{"formula": "Ta3Ni", "sg": "Pm-3n", "xc": "DFT (r2SCAN)", "compression modulus [GPa]": 217}
{"formula": "Lu8O8H7F", "sg": "R3m", "xc": "hybrid DFT (HSE06)", "calculated band gap [eV]": 4.32}
{"formula": "Ti5Ir", "sg": "C2/m", "xc": "DFT (r2SCAN)", "E_f [eV/atom]": -0.38}
{"formula": "Ti3MoCu3", "sg": "R3m", "xc": "SevenNet-0 (machine-learned potential)", "remark": "doubtful: it relaxed to a cell whose proportions differ from the given one's by over 8%", "elastic stiffness coefficient c44 [GPa]": 14.52, "isotropic Poisson ratio (VRH)": 0.441, "vL (polycrystal) [km/s]": 4.668, "polycrystalline shear wave velocity [km/s]": 1.519, "θD from elastic constants [K]": 210.2}
{"formula": "Au9In3Bi2Sb", "sg": "R3", "case": "under 4 GPa", "xc": "DFT (r2SCAN)", "density of electronic states g(E) within roughly 0.4 eV on either side of the Fermi level [states/eV per atom]": 0.319}
{"formula": "Ti8Ru3Cu5", "sg": "P4mm", "xc": "r2SCAN+rVV10", "remark": "doubtful: it includes the strain energy of another functional's geometry", "E_f [eV/atom]": -0.18}
{"formula": "ordered Mg0.4Cd0.6Se", "sg": "I-4m2", "xc": "DFT (r2SCAN)", "VRH shear modulus G [GPa]": 16.11, "Young's modulus (Voigt–Reuss–Hill average) [GPa]": 43.68, "elastic stiffness coefficient c11 [GPa]": 77.72, "elastic stiffness coefficient c12 [GPa]": 30.56, "elastic stiffness coefficient c13 [GPa]": 44.43}
{"formula": "C14H4S12", "sg": "P-1", "case": "under 4 GPa", "xc": "rVV10", "volume [Å³/atom]": 13.0, "measured": "C14H4S12 (P-1) at ambient pressure: volume 15.67 Å³/atom (292 K, diffraction)"}
{"formula": "Sc2AlBN4", "sg": "Pm", "xc": "DFT (r2SCAN)", "calculated band gap [eV]": 2.44}
{"formula": "Ag9Cu", "sg": "P4/m", "xc": "DFT-PBEsol", "density of electronic states g(E) within roughly 0.2 eV on either side of the Fermi level [states/eV per atom]": 0.261}
{"formula": "C16H6S6", "sg": "C2/c", "case": "at 0.5 GPa", "xc": "r2SCAN+D3(BJ)", "hole conductivity effective mass (directional harmonic mean) [mₑ]": 1.186}
{"formula": "CaZrPI", "sg": "R3m", "xc": "MACE-MPA-0 (machine-learned potential)", "remark": "without LO-TO splitting", "highest optical phonon frequency at Γ [cm^-1]": 297}
{"formula": "Ga2B4As3Sb3", "sg": "P3m1", "xc": "DFT (r2SCAN)", "E_f [eV/atom]": 0.08}
{"formula": "Mn2IrCo2PdGa2", "sg": "Fmm2", "xc": "MACE-MPA-0 (machine-learned potential)", "polycrystalline shear wave velocity [km/s]": 2.450, "θD from elastic constants [K]": 345.3}
{"formula": "ordered GaTe0.125Se0.5S0.375", "sg": "P3m1", "case": "-2.4% (0001) biaxial strain, out-of-plane dimension fixed", "xc": "HSE06+D3", "calculated band gap [eV]": 0.78}
{"formula": "CuAlF6", "sg": "P-3", "case": "(0001) biaxial strain, ε = -1.6%", "xc": "DFT (r2SCAN)", "remark": "doubtful", "net magnetization [μB/atom]": 0.08}
{"formula": "Ta6Mo", "sg": "I4/mmm", "case": "-4.5% (110) biaxial strain, out-of-plane dimension fixed", "xc": "DFT-PBEsol", "density of electronic states g(E) within roughly 0.2 eV on either side of the Fermi level [states/eV per atom]": 1.037, "energy relative to the unstrained structure [meV per atom]": 117.1, "average in-plane stress (tensile positive) [GPa]": -27.09}
{"formula": "Sc3Se2S", "sg": "Immm", "xc": "MACE-MPA-0 (machine-learned potential)", "lowest zone-center optical phonon frequency (negative if imaginary) [cm^-1]": 81.98}
{"formula": "VPt3Se6Te2", "sg": "P3m1", "case": "uniaxially strained by +2% along [11-20], zero transverse strain", "xc": "HSE06+D3(BJ)", "net magnetization [μB/atom]": 0.14}
{"formula": "Ni7Ge", "sg": "Pmm2", "xc": "DFT-PBEsol", "volume [Å³/atom]": 10.7}
{"formula": "WTa5Al2", "sg": "P-4m2", "xc": "rMS-RPBEl", "volume [Å³/atom]": 16.9}
{"formula": "Sn5SSe3Te", "sg": "I4mm", "case": "-2% uniaxial strain along [001]", "xc": "PET-OMAD-S (machine-learned potential)", "energy relative to the unstrained structure [meV per atom]": 3.021, "uniaxial stress (+ tensile, − compressive) [GPa]": -1.887}
{"formula": "WCo3", "sg": "R-3m", "xc": "PBEsol+DMFT", "largest paramagnetic-state d-shell local moment at long times [Bohr magnetons]": 0.245, "maximum short-time (τ = 0) d-shell moment [Bohr magnetons]": 1.463, "effective mass enhancement": 1.497}
{"formula": "In7N2PAs4", "sg": "Imm2", "xc": "DFT (r2SCAN)", "E_f [eV/atom]": -0.17}